Calculated properties

1. GaAlTe₂, atomically thin sheet: DFT-PBE (remark: doubtful) E_vac − E_CBM 3.3 eV
2. ZrSSe (space group P3̄m1, no. 164), atomically thin sheet, 1 layer: rev-vdW-DF2 (remark: doubtful) E_vac − E_CBM 5.3 eV
3. (112̄0)-oriented NaBiF₄ surface (space group R3̄m, no. 166), 4.0 Å film: DFT (LDA) E_vac − E_CBM 2.5 eV
4. Cd2SSe (space group P3m1), (11-20) surface, 6.3 Å film: AM05 E_vac − E_CBM 3.9 eV
5. (100)-oriented Ga₅AsSb₄ surface (space group Imm2, no. 44), 8.7 Å film: WC E_vac − E_CBM 3.9 eV
6. (100)-oriented GeSiO₄ surface (space group P4̄2₁m, no. 113), 8.5 Å film: optB88-vdW E_vac − E_CBM 5.5 eV
7. CsInI2 (space group P-3m1), (10-10) surface, 17.9 Å film: HSE06@PBE E_vac − E_CBM 2.5 eV
8. (110)-oriented NaCl surface, 10.1 Å film: PBE+rVV10L E_vac − E_CBM 2.1 eV [expt.: NaCl (rock salt, Fm-3m): electron affinity 0.5 eV (single crystal, from lowering of Na work function at Na colloids in NaCl, photoconductivity versus photoemission threshold)]
9. orthorhombic GeS, atomically thin sheet, 3 layers: TPSS E_vac − E_CBM 3.5 eV [expt.: GeS (Pnma): electron affinity 4.11 eV (photoemission ionisation energy minus band gap)]
10. (101̄0)-oriented wurtzite GaP surface, 16.8 Å film: PBE0@PBE E_vac − E_CBM 3.2 eV [expt.: GaP (F-43m): electron affinity 3.8 eV]
11. (001)-oriented perovskite YCrO₃ surface, 10.4 Å film: DFT (LDA) (remark: not the ground state) E_vac − E_CBM 3.9 eV
12. Mg₂Sn, (111) surface slab, about 12 Å thick: PW91 E_vac − E_CBM 3.3 eV
13. (010)-oriented InGaAl₂Sb₄ surface (space group Cm, no. 8), 8.8 Å film: DFT (r2SCAN) E_vac − E_CBM 4.0 eV
14. 2H-SnS2 (space group P-3m1), sheet, 1 layer: optB88-vdW E_vac − E_CBM 5.5 eV [expt.: SnS2 (P-3m1): electron affinity 4.2 eV]
15. GaSe, atomically thin sheet: DFT-PBE E_vac − E_CBM 4.0 eV
16. (001)-oriented alpha-PbO2-type GeO₂ surface (space group Pbcn, no. 60), 7.3 Å film: PBE0@PBE E_vac − E_CBM 4.6 eV
17. PbBr₂ (space group P6₃mc, no. 186), atomically thin sheet, 2 layers: rVV10 E_vac − E_CBM 4.5 eV
18. (100)-oriented GeSc₂Te₄ surface (space group I4̄m2, no. 119), 8.7 Å film: SCAN E_vac − E_CBM 4.1 eV
19. (112̄0)-oriented In₂BPSb₂ surface (space group P3m1, no. 156), 4.2 Å film: DFT-PBE E_vac − E_CBM 3.9 eV
20. (100)-oriented RbTlO surface (space group P4/nmm, no. 129), 5.1 Å film: DFT-PBEsol E_vac − E_CBM 2.4 eV
21. (112̄0)-oriented AsP surface (space group R3m, no. 160), 12.7 Å film: DFT (LDA) E_vac − E_CBM 4.9 eV
22. (112̄0)-oriented In₃P₂Sb surface (space group P3m1, no. 156), 6.5 Å film: DFT-PBEsol E_vac − E_CBM 4.6 eV
23. r-BN (space group R3m, no. 160), atomically thin sheet, 2 layers: MS2 (remark: doubtful) E_vac − E_CBM 0.9 eV [expt.: BN (cubic, F-43m): electron affinity -0.3 eV]
24. (110)-oriented zinc-blende SiGe surface, 6.0 Å film, hydrogen-capped: DFT (LDA) E_vac − E_CBM 3.0 eV
25. (112̄0)-oriented In₂NAs surface (space group R3m, no. 160), 3.9 Å film: WC E_vac − E_CBM 3.6 eV
26. (112̄0)-oriented GaAl₄Sb₅ surface (space group R3m, no. 160), 6.5 Å film: BLYP+D3 E_vac − E_CBM 4.2 eV
27. GaTe, neutral Te-on-Ga antisite (site 2 of 3) in a sheet, 36-atom cell: hybrid DFT (HSE06) (remark: doubtful) E_vac − E_CBM 4.2 eV
28. (100)-oriented GeSi₃ surface (space group C2, no. 5), 10.1 Å film, hydrogen-capped: DFT-PBE E_vac − E_CBM 3.9 eV
29. In2ScAlN4 (space group Cm), (010) surface, 5.2 Å film: DFT (r2SCAN) E_vac − E_CBM 3.8 eV
30. HfSSe, atomically thin sheet: DFT-PBE (remark: doubtful) E_vac − E_CBM 5.1 eV
31. alpha-quartz SiO2 (space group P3121), (0001) surface, 5.5 Å film: DFT (r2SCAN) E_vac − E_CBM 4.8 eV [expt.: SiO2 (amorphous): electron affinity 0.9 eV (300 K, approximate)]
32. (112̄0)-oriented Zn₂SSe surface (space group P3m1, no. 156), 5.9 Å film: HSE06@PBE E_vac − E_CBM 3.3 eV